GGA-PBEsol predicts that CdZnO2 (space group P3m1) (+1.2% biaxial strain in the (0001) plane) has a lattice constant a of 3.414 Å, a lattice constant c of 5.564 Å, a mass per unit volume of 6.205 g/cm³, a ⟨dNN⟩ of 2.022 Å, a shortest Zn–neighbor distance in the first coordination shell of 1.942 Å and a distance from zinc to the furthest atom in its first coordination sphere of 2.043 Å.
PET-OMat-S (machine-learned potential) gives kieserite-type MgH₂SeO₅ (space group C2/c) (under uniaxial strain of -3% in the [010] direction) a strain-induced change in total energy of 1.817 meV/atom and a uniaxial normal stress (compression negative) of -1.701 GPa.
GGA-PBEsol gives Hf₂Ta₂NbC₅ (space group R3̄m) (+2% equibiaxial strain in (0001)) a calculated E_gap of 0.00 eV.
RPBE gives CoCu₅Sn₆ (space group R3̄) (-1.5% equibiaxial strain in (0001)) a calculated E_gap of 0.00 eV.
GGA-PBEsol predicts that RuPdIr2Ge4 (space group Pm) has a formation energy from the elements of -0.37 eV atom⁻¹.
B3LYP predicts that CuCNO (space group R3m) has a calculated direct band gap of 4.326 eV.
GGA-PBEsol gives high-temperature clinoenstatite (MgSiO3) (space group C2/c) (-1% uniaxial strain along [010]) a harmonic mean of the directional hole effective masses of 3.323 mₑ, a strain-induced change in total energy of 0.482 meV/atom and a uniaxial normal stress (compression negative) of -1.211 GPa.
GGA-PBEsol gives ScInGa₂O₆ (space group R3) (75% unlike-species pairs, R3 ordering) an atomic volume of 10.9 Å³/atom.
DFT-LDA predicts that Hf₃Co₃Ge₂Si (space group P6̄) (remark: doubtful) has a net spin moment of 0.00 Bohr magnetons per atom.
DFT-LDA predicts that PtCu (space group P4mm) (-4.5% uniaxial strain along [100], other dimensions held) has a ⟨dNN⟩ of 2.511 Å, a shortest Cu–neighbor distance in the first coordination shell of 2.400 Å and a distance from copper to the furthest atom in its first coordination sphere of 2.725 Å.
r²SCAN predicts that HfTi₇Si₈ (space group Fmmm) has a formation energy from the elements of -0.51 eV atom⁻¹.
SevenNet-l3i5 (machine-learned potential) gives TiV (space group Cmmm) (in the TiNb lattice) (remark: without LO-TO splitting) a highest optical phonon frequency at Γ of 149 1/cm.
DFT-LDA predicts that ZrF (space group Fm-3m) (at 10 GPa) has a lattice constant a of 4.661 Å, a mass per unit volume of 7.232 g/cm³, a ⟨dNN⟩ of 2.330 Å and a mean Zr-site bond distance (CN = 6) of 2.330 Å.
GGA-PBEsol predicts that Ba₂ZrTiO₆ (space group P4mm) (initial space group Cm) has a static dielectric constant ε0 of 53.6.
r²SCAN predicts that MnVS₄ (space group Cmmm) (remark: doubtful) has a net spin moment of 0.37 Bohr magnetons per atom.
optB86b-vdW predicts that Th₂BiN₂ (space group I4/mmm) (at 1 GPa) has an atomic volume of 22.7 Å³/atom. In the lab, Th2BiN2 (I4/mmm) at ambient pressure shows a volume of 22.62 Å³/atom (diffraction).
HSEsol predicts that NaH₆SeO₆F (space group R3) has a calculated direct band gap of 5.329 eV.
PET-MAD-S 1.6 (machine-learned potential) predicts that B2 ruthenium aluminide (under uniaxial strain of +1.2% in the [110] direction) has a strain-induced change in total energy of 1.566 meV/atom and a uniaxial normal stress (compression negative) of 3.253 GPa.
DFT-LDA gives VReS₄ (space group P6̄m2) an atomic volume of 15.7 Å³/atom.
PBE+D3(BJ) predicts that Sn₄S₄Se₃Te (space group P3m1) ([112̄0] axis strained by +2%, remaining dimensions unchanged) has a ⟨dNN⟩ of 2.670 Å, a shortest Se–neighbor distance in the first coordination shell of 2.703 Å and a distance from selenium to the furthest atom in its first coordination sphere of 2.738 Å.
GGA-PBEsol predicts that HfTi₂NiSi₄ (space group Pm) has a D(EF) of 0.567 states/eV per atom.
PBE+U predicts that Ba₅Co₂BiO₁₀ (space group Cm) has a formation energy from the elements of -2.35 eV atom⁻¹.
HSE06@PBE predicts that WSSe (space group P6̄m2) has a calculated E_gap of 1.32 eV. When WSSe (P3m1) is measured, the optical gap is 1.9 eV (film, 1 layer, 0 K, photoluminescence).
MS2 gives CoGa2O4 (space group Fd-3m) (on the lattice of MnGa2O4) a calculated E_gap of 1.21 eV. Measurements on unstrained CoGa2O4 (spinel, Fd-3m) find a band gap of 3.55 eV.
PET-OMAD-S (machine-learned potential) gives V2H (space group C2/m) an atomic volume of 9.3 Å³/atom.
HSE06@PBE predicts that Ta₂O₅ (tantalum pentoxide) (space group Pmm2) has a calculated E_gap of 3.80 eV. When Ta2O5 (Amm2) is measured, the band gap is 4.0 eV (powder, diffuse reflectance).
GGA-PBEsol predicts that LaYO₃ (lanthanum yttrium oxide) (space group P3̄m1) (in the LaScO₃ lattice) has a ⟨dNN⟩ of 2.277 Å and a mean Y-site bond distance (CN = 4) of 2.196 Å.
PBE+SOC gives PtAgCuAl (space group Pmmm) (-1% equibiaxial strain in (001)) a density of electronic states g(E) within roughly 0.2 eV on either side of the Fermi level of 0.366 states/eV per atom and an average electron speed at the Fermi level of 6.988 10⁵ m/s.
BLYP predicts that CuZrH6 (space group R-3m) (remark: doubtful: it includes the strain energy of another functional's geometry) has a formation energy from the elements of 0.17 eV atom⁻¹.
HSE06@PBE predicts that YIn₂Ga₉N₁₂ (space group P1) has a calculated E_gap of 2.28 eV.
rSCAN predicts that HfGe₂SiO₈ (space group Imm2) (at 4 GPa) has a harmonic mean of the directional hole effective masses of 1.502 mₑ.
SevenNet-l3i5 (machine-learned potential) predicts that PtAuGe2 (space group Pnnm) has a Hill shear modulus of 16.40 GPa and a Young's modulus (Voigt–Reuss–Hill average) of 46.90 GPa.